Crystal  Symmetry  Case  Functional  Remark  Result  measured
NbPt2SSe5  P3m1  -  rev-vdW-DF2  -  volume 21.2 Å³ per atom  -
Tl3SbBr6  Fm-3m  -  DFT-r2SCAN  -  density 5.077 g/cm³; mean distance to the nearest neighbour 3.075 Å; lattice constant a 11.67 Å; mean distance from the Tl site to its first shell of neighbours 3.913 Å  -
Ti2WAl  P4/mmm  -  optPBE-vdW  -  density of states within about 0.2 eV of the Fermi level 0.619 states/eV per atom; mean Fermi velocity 3.822 10⁵ m/s; shear modulus (Hill average) 69.34 GPa; Young's modulus (Hill average) 178.9 GPa; elastic constant C11 226.7 GPa; elastic constant C12 114.4 GPa  -
NaInO2  I-42d  -  SCAN0  -  computed band gap 3.81 eV  NaInO2 (R-3m): band gap 3.9 eV (powder)
Cu2Ag  I4/mmm  -  TM  -  density of states within about 0.2 eV of the Fermi level 0.288 states/eV per atom; mean Fermi velocity 10.10 10⁵ m/s  -
TaMo2  P63/mmc  same cell size and shape as TaCr2  DFT-HSE06  -  density of states within about 0.4 eV of the Fermi level 0.649 states/eV per atom  -
HfZr7B4N4  Cm  -  PET-OMat-S (machine-learned potential)  -  bulk modulus 197 GPa  -
NbW2S6  Cm  -  r2SCAN+D3(BJ)  doubtful: the average over energy may be far from the value at the Fermi level itself, and can even change the other way  density of states within about 0.2 eV of the Fermi level 0.306 states/eV per atom  -
CaAg6Ge2  P4/mmm  -  DFT (LDA)  -  density of states within about 0.2 eV of the Fermi level 0.297 states/eV per atom  -
wolframite-type ScTaO4  P2/c  -1.2% uniaxial strain along [010]  DFT-HSE06  -  computed smallest direct gap 5.760 eV  -
RhNiZnGa  F-43m  +3.6% biaxial strain in (110), no Poisson relaxation  DFT-r2SCAN  -  computed band gap 0.00 eV  -
HfPdAg  I4mm  -  MACE-MPA-0 (machine-learned potential)  -  bulk modulus 149 GPa  -
NiN4H6O4  C2/m  under 4 GPa  DFT-r2SCAN  -  computed band gap 1.49 eV  -
Y2Pd6In  P-3m1  -  DFT-PBEsol  -  formation energy -0.71 eV per atom  -
FeIr4In3  P4/mmm  (001) plane strained biaxially by +2.4%  DFT-PBEsol  -  volume 15.9 Å³ per atom  -
Ti3GeN2  P63/mmc  -  DFT (LDA)  doubtful: it includes the strain energy of another functional's geometry  formation energy -1.87 eV per atom  -
TaFePd4  Cmmm  -  DFT-HSE06  -  computed band gap 0.00 eV  -
Ga5AsSb4  I-4  +1.5% biaxial strain in the (110) plane, other dimensions held  DFT-HSE06  -  mean distance to the nearest neighbour 2.588 Å; shortest distance from Ga to its first shell of neighbours 2.505 Å; longest distance from Ga to its first shell of neighbours 2.692 Å  -
MgLuNi2P2  P-3m1  on the lattice of MgLaNi2P2  OFR2  -  density of states within about 0.2 eV of the Fermi level 0.610 states/eV per atom  -
CuBS2  P21  uniaxially strained by -0.75% along [001]  mBJ  -  computed band gap 1.49 eV  CuBS2 (I-42d): optical gap 3.61 eV (at an unstated temperature, by diffuse reflectance, on a powder)
Mn3Fe2Pd  P3m1  -  DFT-PBEsol  not the ground state; doubtful; without LO-TO splitting  highest zone-center phonon 288 cm⁻¹  -
AuC6F5  Cmcm  -  DD-r2SCANH  -  computed smallest direct gap 5.016 eV  -
Fe5Co2Ni  I4/mmm  -  SOGGA11  -  density of states within about 0.4 eV of the Fermi level 1.084 states/eV per atom; spin polarisation near the Fermi level -46.54 %; largest spin moment on one atom 2.549 μB  -
CaAgCl4  I4/mcm  -  DFT-r2SCAN  -  computed band gap 0.00 eV  -
LaFCl2  R3m  uniaxially strained by +1% along [1-100]  vdW-DF2  -  volume 25.4 Å³ per atom  -
LaAuPb  P63mc  +1.5% [1-100]/[0001] shear strain  MACE-MPA-0 (machine-learned potential)  -  energy relative to the unstrained cell 0.698 meV/atom; shear stress 0.539 GPa  -
MoW3  Cmcm  same cell size and shape as MoCr3  DFT (LDA)  -  density of states within about 0.2 eV of the Fermi level 0.487 states/eV per atom  -
wurtzite-derived Mg2PN3  -  uniaxially strained by +2.4% along [010]  AM05  -  computed band gap 3.65 eV  unstrained Mg2PN3 (Cmc21): optical gap 5.0 eV (at an unstated temperature, by diffuse reflectance spectroscopy)
MgHgSn2P4  I-4  -  DFT-PBEsol  -  bulk modulus 63 GPa  -
CsGaTe2  Ama2  +1.5% [100]/[001] shear strain  optB88-vdW  -  computed band gap 1.51 eV  -
K2PbSnGeSe4  Cm  -  DFT-r2SCAN  -  median energy of the optical transitions 3.926 eV  -
Sn3PtS8  P-3m1  -  N12-SX  -  computed band gap 1.70 eV  -